{"compound": "hexagonal Ta3AlC2", "space_group": "P63/mmc", "method": "HSE06", "remark": "without LO-TO splitting", "highest zone-center phonon frequency [cm-1]": 724}
{"compound": "monoclinic Na2Li2TiO4", "space_group": "C2/m", "method": "r2SCAN+D3(BJ)-ATM", "remark": "doubtful: it includes the strain energy of another functional's geometry", "formation energy [eV/atom]": -2.45}
{"compound": "orthorhombic Lu4Se3O4", "space_group": "Amm2", "method": "MACE-MPA-0 (machine-learned potential)", "formation energy [eV/atom]": -2.91}
{"compound": "Ca2MgSi3", "space_group": "R-3m", "method": "r²SCAN", "density [g/cm³]": 2.626, "mean distance to the nearest neighbour [Å]": 2.856, "lattice constant a [Å]": 5.635, "lattice constant c [Å]": 13.02, "mean distance from the Si site to its 6 nearest neighbours [Å]": 2.782}
{"compound": "tetragonal lithium gallium ditelluride (LiGaTe2)", "space_group": "P-4m2", "method": "PBE0", "theoretical band gap [eV]": 2.14, "observed": "LiGaTe2 (chalcopyrite, I-42d): band gap 2.31 eV"}
{"compound": "ThCr2Si2-type SrCo2Si2", "system": "-1% biaxial strain in the (001) plane", "method": "PBEsol", "density of states within about 0.2 eV of the Fermi level [states/eV per atom]": 0.395, "energy relative to the unstrained cell [meV/atom]": 2.106, "mean in-plane stress, positive in tension [GPa]": -2.184}
{"compound": "rhombohedral PbSi3Ge4", "space_group": "R3m", "system": "-2.25% biaxial strain in the (0001) plane, other dimensions held", "method": "PET-MAD-S 1.6 (machine-learned potential)", "remark": "without LO-TO splitting", "highest zone-center phonon frequency [cm-1]": 410}
{"compound": "hcp aluminium", "system": "+3.6% shear strain between [1-100] and [0001]", "method": "HSE06", "theoretical band gap [eV]": 0.00, "observed": "unstrained Al (phase not stated): band gap 0 eV (a metal, no gap)"}
{"compound": "tetragonal Rb2CaCl4", "space_group": "I4/mmm", "method": "PBEsol", "formation energy [eV/atom]": -2.21}
{"compound": "trigonal SrMgCu2Ga2", "space_group": "P-3m1", "system": "on the lattice of SrMgAu2Ga2", "method": "r²SCAN", "density of states within about 0.2 eV of the Fermi level [states/eV per atom]": 0.351, "Drude plasma energy (mean over directions) [eV]": 4.945, "Drude plasma energy (in the basal plane) [eV]": 5.920, "Drude plasma energy (along c) [eV]": 1.804, "resistivity times mean free path, ρλ (mean over directions) [10⁻¹⁶ Ω m²]": 15.89, "resistivity times mean free path, ρλ (in the basal plane) [10⁻¹⁶ Ω m²]": 11.47}
{"compound": "trigonal Al3As3Si3Se2S", "space_group": "P31m", "method": "PET-OMat-S+D3(BJ) (machine-learned potential)", "bulk modulus [GPa]": 32}
{"compound": "rhombohedral Ba2AuO2Br", "space_group": "R-3m", "method": "RPA@r2SCAN", "formation energy [eV/atom]": -2.22}
{"compound": "orthorhombic Au6Sn2BiSb3", "space_group": "Amm2", "method": "PBEsol", "density of states within about 0.4 eV of the Fermi level [states/eV per atom]": 0.452, "highest zone-centre vibration of the computed cell [cm⁻¹]": 146.8, "energy of mixing from Au3SnSb2 and Au3SnBi2 in the I4/mmm structure [meV/atom]": 3.283}
{"compound": "tetragonal Hf2WCu", "space_group": "P4/mmm", "method": "r²SCAN", "density of states within about 0.2 eV of the Fermi level [states/eV per atom]": 0.872, "mean Fermi velocity [10⁵ m/s]": 4.163}
{"compound": "tetragonal RhIr2Al3", "space_group": "P4/mmm", "method": "PBEsol", "lowest optical phonon at the zone centre (negative if imaginary) [cm⁻¹]": 94.55, "resistivity from phonons at 300 K (in the basal plane) [μΩ cm]": 5.128, "resistivity from phonons at 300 K (along c) [μΩ cm]": 4.870, "electron-phonon coupling constant λ": 0.141, "electrons' mean free path at 300 K [nm]": 73.87}
{"compound": "Zr2CSn", "space_group": "R-3m", "method": "optB86b-vdW", "volume [Å³/atom]": 18.0}
{"compound": "L12 TiCo3", "system": "-3.6% biaxial strain in the (111) plane", "method": "MEAM (force field)", "volume [Å³/atom]": 11.2, "observed": "unstrained TiCo3 (Pm-3m): volume 11.80 Å³/atom (diffraction)"}
{"compound": "Mg2LaZnP3", "space_group": "P63/mmc", "method": "WC", "remark": "doubtful: it includes the strain energy of another functional's geometry", "formation energy [eV/atom]": -0.80}
{"compound": "vacancy-ordered double perovskite Cs2HfBr6", "space_group": "Fm-3m", "method": "PBEsol", "formation energy [eV/atom]": -1.84, "observed": "formation enthalpy -2.065 eV/atom (298 K)"}
{"compound": "monoclinic Sc6As3TeSe2", "space_group": "C2/m", "method": "r²SCAN", "density [g/cm³]": 5.057, "mean distance to the nearest neighbour [Å]": 2.700, "lattice constant a [Å]": 6.770, "lattice constant b [Å]": 11.72, "lattice constant c [Å]": 6.841, "β of the conventional cell [°]": 109.3}
{"compound": "tetragonal In2GaPAs2", "space_group": "I-4m2", "method": "PBEsol", "bulk modulus [GPa]": 63}
{"compound": "rhombohedral Sc4Au3In", "space_group": "R-3m", "system": "-1% biaxial strain in the (10-10) plane", "method": "HSE06", "theoretical band gap [eV]": 0.00}
{"compound": "CdPb2Se3", "space_group": "P-3m1", "method": "vdW-DF-C09", "volume [Å³/atom]": 26.8}
{"compound": "monoclinic LiAgO2", "space_group": "C2/c", "method": "PBEsol", "hole mass (harmonic mean over directions) [m_e]": 1.787}